[r2SCAN] beta-BBO (BBO), -2% [0001] uniaxial strain: mean transverse strain = 0.283 %
[PBEsol] trigonal Rh3Zn2As (P-3m1): lowest optical phonon at the zone centre (negative if imaginary) = 119.6 cm⁻¹
[SevenNet-0+D3(BJ) (machine-learned potential)] stannite Cu2ZnGeSe4 (I-42m): volume = 22 Å³/atom [observed: volume = 21.73 Å³/atom (diffraction)]
[r2SCAN] trigonal Ti3MoCo2 (P-3m1): density of states within about 0.4 eV of the Fermi level = 0.526 states/eV per atom, spin polarisation near the Fermi level = 24.02 %, largest spin moment on one atom = 1.179 μB
[HSE06] cubic ordered Ta0.625Nb0.375 (Im-3m) (remark: doubtful): density of states within about 0.2 eV of the Fermi level = 1.113 states/eV per atom
[r2SCAN] HfSiTe (P4/nmm): bulk modulus = 44 GPa
[r2SCAN+D3(BJ)] triclinic C14H16Cl2N2O6 (P-1), at 4 gigapascals: longest distance from N to its first shell of neighbours = 1.017 Å, change in volume = -15.41 %
[PET-MAD-S 1.6 (machine-learned potential)] monoclinic TaNb2Mo3 (P2/m): shear modulus (Hill average) = 61.44 GPa, Young's modulus (Hill average) = 162.4 GPa, Poisson's ratio (Hill average) = 0.321, longitudinal speed of sound in a polycrystal = 4.652 km/s, transverse speed of sound in a polycrystal = 2.386 km/s, elastic Debye temperature = 310.8 K
[MACE-MPA-0 (machine-learned potential)] rhombohedral cadmium hafnate (R-3), cell parameters taken from CaHfO3: elastic constant C44 = 22.41 GPa, Poisson's ratio (Hill average) = 0.366, longitudinal speed of sound in a polycrystal = 4.610 km/s, transverse speed of sound in a polycrystal = 2.118 km/s, elastic Debye temperature = 296.3 K
[DD-RSH-CAM] hexagonal LaCuS2 (P6_3/mmc): onset of strong absorption (10 per μm) = 4.474 eV, reflectance at 589 nm = 13.12 %, refractive index at 589 nm = 2.136, extinction coefficient at 589 nm = 0.000, refractive index at 193 nm = 2.538, extinction coefficient at 193 nm = 0.900
[evGW0@PBEsol] Ba4Zn2PNAs2 (Pm), -1% biaxial strain in the (001) plane (remark: doubtful: the step to a band edge, which was taken from another method's bands, may not hold here): theoretical band gap = 1.0 eV
[MN12-L] orthorhombic Ta3Pd (Cmmm), at 8 gigapascals: density of states within about 0.2 eV of the Fermi level = 0.877 states/eV per atom, mean Fermi velocity = 4.319 10⁵ m/s
[HSE06] orthorhombic CaFeOTe (Cmcm): largest spin moment on one atom = 3.548 μB
[r2SCAN] hexagonal Sc6FeSe2 (P-62m): formation energy = -0.8 eV/atom
[LDA] MgSnSeTe (P63mc) (remark: doubtful: it includes the strain energy of another functional's geometry): formation energy = -0.6 eV/atom
[PBEsol] Y5Ti3N8 (R-3m): volume = 12 Å³/atom
[PBEsol] monoclinic Al6Te2S (C2/m), cell parameters taken from Sc6Te2S: density of states within about 0.2 eV of the Fermi level = 0.383 states/eV per atom
[SCAN] Sc2AsSb (R-3m), -0.75% biaxial strain in the (10-10) plane: theoretical band gap = 0.0 eV
[r2SCAN] tetragonal Ru2Ir9Co (P4/mmm), at 3 gigapascals: lattice constant a = 3.813 Å, lattice constant c = 11.42 Å, density = 19.92 g/cm³, mean distance to the nearest neighbour = 2.681 Å, shortest distance from Co to its first shell of neighbours = 2.680 Å, longest distance from Co to its first shell of neighbours = 2.696 Å
[PET-OMat-S (machine-learned potential)] hexagonal ordered Hf1.5Zr0.5CS (P-6m2), P-6m2-ordered, unlike-pair fraction 20%: formation energy = -1.4 eV/atom
[PBEsol] trigonal ordered AgCl0.5I0.5 (P3m1), +1.5% [11-20] uniaxial strain (remark: doubtful): mean electronic relative permittivity = 4.974, long-wavelength refractive index (mean over directions) = 2.230
[r2SCAN+rVV10] Nb6NiBi2 (P-62m), on the lattice of Mn6NiBi2: density of states within about 0.2 eV of the Fermi level = 0.774 states/eV per atom
[PET-OMAD-S (machine-learned potential)] monoclinic Sc4PTeSeS (P2/m): lowest optical phonon at the zone centre (negative if imaginary) = 95.75 cm⁻¹
[r2SCAN] cubic ordered Sc3Mg0.5Zn0.5O (Fm-3m), -0.8% biaxial strain parallel to (110): density of states within about 0.2 eV of the Fermi level = 0.474 states/eV per atom, energy relative to the unstrained cell = 1.556 meV/atom, mean in-plane stress, positive in tension = -1.868 GPa
[N12] monoclinic Sr2Zn2As3 (C2/m), -2.4% biaxial strain parallel to (001): energy relative to the unstrained cell = 9.832 meV/atom, mean in-plane stress, positive in tension = -2.731 GPa
[r2SCAN] Ti2CSi (P63/mmc): density = 4.374 g/cm³, mean distance to the nearest neighbour = 2.259 Å, lattice constant a = 3.051 Å, lattice constant c = 12.79 Å, mean distance from the Si site to its 12 nearest neighbours = 2.866 Å [observed: a = 3.047, c = 12.804 Å (powder XRD)]
[r2SCAN] tetragonal V5MnFe4 (P4/mmm), (001) plane strained biaxially by +3%, remaining dimensions unchanged (remark: doubtful): theoretical band gap = 0.0 eV
[GFN1-xTB (tight binding)] monoclinic GeSi5 (P2/c), +3% biaxial strain parallel to (001): energy relative to the unstrained cell = 14.82 meV/atom, mean in-plane stress, positive in tension = 3.387 GPa
[r2SCAN] hexagonal KYO2 (P6_3/mmc), at 10 gigapascals: shear modulus (Hill average) = 66.74 GPa, Young's modulus (Hill average) = 171.3 GPa, elastic constant C11 = 253.2 GPa, elastic constant C12 = 95.32 GPa, elastic constant C13 = 74.51 GPa
[r2SCAN] tetragonal V2Al (I4/mmm), cell parameters taken from Nb2Al: bulk modulus = 54 GPa
[LDA] triclinic Mg5CdS2Se4 (P1): electron effective mass = 0.19 m_e
[PBEsol] tetragonal La5Ga2Sn (I4/mcm): density of states within about 0.4 eV of the Fermi level = 1.234 states/eV per atom